Task: estimate the r2SCAN meta-GGA result for PbSiCSn (space group P3m1) (on the lattice of GeSiCSn).
Answer: density of states within about 0.2 eV of the Fermi level 0.269 states/eV per atom

Task: estimate the DFT-LDA result for wurtzite InAs (space group P63mc) (-3% biaxial strain in the (0001) plane).
Answer: volume 26 Å³ per atom
When unstrained InAs (F-43m) is measured, the volume is 27.79 Å³/atom (diffraction).

Q: What does DFT (PBEsol) give for BaNiS2 (space group P4/nmm) (-2% uniaxial strain along [110])?
A: The energy relative to the unstrained cell is 4.141 meV/atom and the uniaxial stress, positive in tension is -3.179 GPa.

Task: estimate the DFT (PBE) result for tetragonal RuHfSr₂O₆ (space group P4/mmm) (+3% (110) biaxial strain, out-of-plane dimension fixed).
Answer: mean distance to the nearest neighbour 2.213 Å, shortest distance from Ru to its first shell of neighbours 1.991 Å and longest distance from Ru to its first shell of neighbours 2.089 Å

Q: What does DFT (PBEsol) give for tetragonal Mg₄STe₃ (space group P4̄m2) (ε_biax = -0.75% in the (001) plane)?
A: The volume is 30 Å³ per atom.

Q: What does DFT (PBE) give for rhombohedral copper aluminum oxide (CuAlO₂) (space group R3m)?
A: The volume is 11 Å³ per atom.
Experiment gives CuAlO2 (R-3m) a volume of 10.04 Å³/atom (diffraction).

Task: estimate the DFT (PBE) result for monoclinic Al₄Cu₃NiTi₄ (space group Pm) (ε_biax = -0.75% in the (001) plane).
Answer: net magnetic moment 0.3 μB per atom

Q: What does DFT (PBEsol) give for rhombohedral Sn₂Si₃C₄Ge (space group R3m) (ε_biax = -0.5% in the (0001) plane)?
A: The density of states within about 0.2 eV of the Fermi level is 0.110 states/eV per atom, the energy relative to the unstrained cell is 0.772 meV/atom and the mean in-plane stress, positive in tension is -1.608 GPa.

Q: What does DFT (PBE) give for CrPAs (space group C2/m) (+3% shear strain between [010] and [001])?
A: The density of states within about 0.2 eV of the Fermi level is 0.305 states/eV per atom, the energy relative to the unstrained cell is 3.168 meV/atom and the shear stress is 2.445 GPa.

Q: What does HSE06@PBE give for rhombohedral RuLaSr₂O₆ (space group R3̄)?
A: The largest spin moment on one atom is 2.015 μB.

Q: What does r2SCAN meta-GGA give for monoclinic In₆Se₇ (space group P2₁/m) (under an applied pressure of 2 GPa)?
A: The volume is 25 Å³ per atom.
Measurements on In6Se7 (P21) at ambient pressure find a volume of 25.55 Å³/atom (diffraction).

Task: estimate the WC result for tetragonal SnSiGe₂ (space group P4̄m2) ([001] axis strained uniaxially by +1.2%).
Answer: energy relative to the unstrained cell 0.792 meV/atom and uniaxial stress, positive in tension 0.835 GPa

Task: estimate the DFT (PBEsol) result for monoclinic Sn₂PbBaS₄ (space group C2/m) (ε_biax = +0.5% in the (010) plane).
Answer: longest distance from Pb to its first shell of neighbours 2.979 Å and strain normal to the (010) plane -0.373 %

Task: estimate the rev-vdW-DF2 result for monoclinic ruthenium tetroxide (RuO₄) (space group C2/c) (ε_biax = +0.75% in the (100) plane) (remark: doubtful).
Answer: hole mass (harmonic mean over directions) 4.386 m_e

Task: estimate the DFT-LDA result for cubic nickel oxide (NiO) (space group F4̄3m).
Answer: volume 10 Å³ per atom
As measured, NiO (Fm-3m) has a volume of 9.08 Å³/atom (diffraction).

Q: What does DFT (PBEsol) give for BaPd2Bi2 (space group P4/mmm)?
A: The density is 9.554 g/cm³, the mean distance to the nearest neighbour is 2.947 Å, the lattice constant a is 4.591 Å, the lattice constant c is 6.334 Å and the mean distance from the Bi site to its 6 nearest neighbours is 2.908 Å.

Q: What does r2SCAN meta-GGA give for tetragonal InKTe₂ (space group I4/mcm)?
A: The volume is 35 Å³ per atom.
As measured, it has a volume of 33.53 Å³/atom (diffraction).

Q: What does HSE06 hybrid DFT give for trigonal MoWS₂Se₂ (space group P3m1)?
A: The calculated smallest direct gap is 1.966 eV.
In experiments on MoWS2Se2 (alloy, P63/mmc), the optical gap is 1.74 eV (nanostructure, UV-Vis absorbance).

Q: What does DFT (PBEsol) give for rhombohedral lanthanum aluminate (space group R3̄c) (under an applied pressure of 6 GPa)?
A: The change in volume is -2.830 %.

Q: What does MACE-MPA-0 (machine-learned potential) give for monoclinic Ni₄CoSi₁₀ (space group C2/m)?
A: The volume is 13 Å³ per atom.

Q: What does DFT-LDA give for hexagonal HfC₂ (space group P6/mmm)?
A: The volume is 9 Å³ per atom.

Q: What does SCAN give for rhombohedral manganese(II) oxide (MnO) (space group R3̄m) ([112̄0] axis strained uniaxially by -2%)?
A: The hole mass (harmonic mean over directions) is 0.834 m_e and the largest spin moment on one atom is 4.431 μB.
As measured, unstrained MnO (NaCl type, rhombohedrally distorted, R-3m) has an ordered moment of 4.7 μB (for Mn).

Q: What does PBE+D3(BJ) give for rhombohedral gallium(II) sulfide (GaS) (space group R3m) ([0001] axis strained uniaxially by +3.6%)?
A: The calculated band gap is 1.8 eV.
Experiment gives GaS (3-layer polytype, R3m) a band gap of 2.53 eV (nanostructure, optical).

Q: What does r2SCAN meta-GGA give for hexagonal ZnHgS₂ (space group P6₃mc) ([112̄0] axis strained uniaxially by +2.4%)?
A: The lattice constant a is 3.959 Å, the lattice constant c is 13.20 Å, the density is 6.015 g/cm³, the mean distance to the nearest neighbour is 2.389 Å, the shortest distance from Zn to its first shell of neighbours is 2.321 Å and the longest distance from Zn to its first shell of neighbours is 2.416 Å.

Q: What does r2SCAN+rVV10 give for tetragonal MnNi (space group P4/mmm)?
A: The formation energy is -0.2 eV per atom.

Q: What does r2SCAN meta-GGA give for trigonal Si₂GeSn (space group P3m1)?
A: The density of states within about 0.2 eV of the Fermi level is 0.068 states/eV per atom.

Task: estimate the DFT (PBE) result for rhombohedral BiKO₂ (space group R3̄m).
Answer: elastic constant C13 37.05 GPa, elastic constant C33 103.9 GPa, elastic constant C44 30.25 GPa, Poisson's ratio (Hill average) 0.267, longitudinal speed of sound in a polycrystal 4.256 km/s and transverse speed of sound in a polycrystal 2.400 km/s

Q: What does MACE-MPA-0 (machine-learned potential) give for tetragonal IrLaSi₃ (space group I4mm) (ε_biax = -2.25% in the (110) plane)?
A: The energy relative to the unstrained cell is 13.61 meV/atom and the mean in-plane stress, positive in tension is -5.288 GPa.

Q: What does MACE-MPA-0 (machine-learned potential) give for orthorhombic Co₃Rh (space group Pmm2) ([001] axis strained uniaxially by +3%)?
A: The volume is 12 Å³ per atom.

Q: What does rev-vdW-DF2 give for tetragonal CdPbO₂ (space group P4/nmm) (remark: doubtful)?
A: The hole mass (harmonic mean over directions) is 0.991 m_e.

Q: What does DFT (PBEsol) give for rhombohedral NiMnFe₂ (space group R3̄m) (remark: doubtful)?
A: The calculated band gap is 0.0 eV.

Task: estimate the PET-OMAD-S (machine-learned potential) result for TlInS₂-III.
Answer: volume 23 Å³ per atom
Experiment gives it a volume of 23.63 Å³/atom (diffraction).